First-principles data

formula, space group, case, functional, remark, result, measured
helvine (Be3Mn4Si3O12S), -, -, HSE06+D3, D3 may have made this false, bulk modulus K 128 GPa, "bulk modulus 111 GPa (helvite, single crystal, single-crystal compression)"
chalcopyrite silver aluminium selenide, "I-42d, tetragonal", -, vdW-DF2, -, enthalpy of formation -0.73 eV/atom, -
pyrite-type manganese ditelluride, "Pa-3, cubic", -, r²SCAN0, -, average volume per atom 28.8 Å^3/atom, volume 27.89 Å³/atom (diffraction)
FeCr2O4, Fd-3m, -, rVV10, -, length of lattice vector a 8.414 Å, "a = 8.378 Å (spinel, 298 K)"
monoclinic Bi4O3(BO3)2, "P2_1/c, monoclinic", -, r²SCAN+rVV10, -, average volume per atom 13.4 Å^3/atom, volume 13.55 Å³/atom (diffraction)
monoclinic RbBa2P5O15, "Pc, monoclinic", -, r²SCANh, -, enthalpy of formation -2.70 eV/atom, -
Os2Si3, Pbcn, -, PBE+D3, -, length of lattice vector a 11.121 Å; unit-cell edge length b 8.962 Å; lattice constant c 5.571 Å, "a = 11.094, b = 8.927, c = 5.551 Å (diffraction, on the paper's own axes)"
triclinic AgBiP2S6, "P-1, triclinic", -, PBE, it relaxed far from the starting structure, enthalpy of formation -0.27 eV/atom, -
monoclinic Rb5Li6B11O22, "C2, monoclinic", based on the r2SCAN crystal structure, LC-ωPBE, -, theoretical min. direct gap 11.83 eV, -
gray antimony (Sb), -, -, rVV10, -, longitudinal sound speed 3.26 km/s; shear sound velocity 1.92 km/s; θ_Debye 188 K, "longitudinal speed of sound 3140 m/s, or 3.14 km/s (α-As type), transverse speed of sound 1800 m/s (295 K), Debye temperature 210 K (approximate value)"
demicheleite-(Br) (bismuth sulfobromide), -, -, "r²SCAN+rVV10, corrected for spin-orbit coupling", -, enthalpy of formation -0.55 eV/atom, "formation enthalpy -168.2 kJ/mol, or -0.5811 eV/atom (powder, 298 K, decomposition pressure measurements)"
OsO2, P42/mnm, -, r²SCAN+rVV10, -, Os spin moment 0.00 μ_B, -
hexagonal Bi3(TeO6)(BO3), "P6_3, hexagonal", -, LDA, -, average volume per atom 13.4 Å^3/atom, "volume 13.97 Å³/atom (293 K, diffraction)"
CsCl-type YAg, -, -, RPBE, -, enthalpy of formation -0.34 eV/atom, formation enthalpy -53.6 kJ/mol
half-Heusler zirconium nickel tin, -, -, LAK, -, bulk modulus K 119 GPa, -
Pb2(VO)3(SeO3)5, Pnma, -, r²SCAN+rVV10, -, binding energy per atom relative to free atoms 4.60 eV/atom, -
pyrite-type manganese diselenide, -, -, revPBE, in its own antiferromagnetic order, total magnetic moment per atom 0.00 μB/atom, "MnSe2 (P-3m1): saturation moment per atom 1.3 μB (monolayer, film, approximate, MBE-grown on GaSe-seeded GaAs)"
VCo3, P63/mmc, -, rev-vdW-DF2, -, length of lattice vector a 4.943 Å; lattice constant c 12.046 Å, "a = 5.032, c = 12.27 Å (diffraction)"
rhombohedral manganese phosphorus triselenide, "R-3, rhombohedral", r2SCAN+rVV10 optimized structure, LAK, -, theoretical band gap 1.81 eV, optical gap 2.5 eV
Sc2Al, P63/mmc, -, r²SCANh, -, enthalpy of formation -0.38 eV/atom, -
ThOTe, P4/nmm, -, MS2, -, length of lattice vector a 4.114 Å; lattice constant c 7.495 Å, "a = 4.117, c = 7.529 Å (100 K, diffraction)"
orthorhombic CaCl2, Pnnm, -, PBE0, -, theoretical band gap 7.62 eV, "band gap 10.5 eV (single crystal, XPS and quantum yield)"
tetragonal CeCoIn5, "P4/mmm, tetragonal", -, B3LYP, in its own antiferromagnetic order, total magnetic moment per atom 0.00 μB/atom, -
orthorhombic yttrium tritelluride, "Cmcm, orthorhombic", -, r²SCAN+D4, -, enthalpy of formation -1.08 eV/atom, -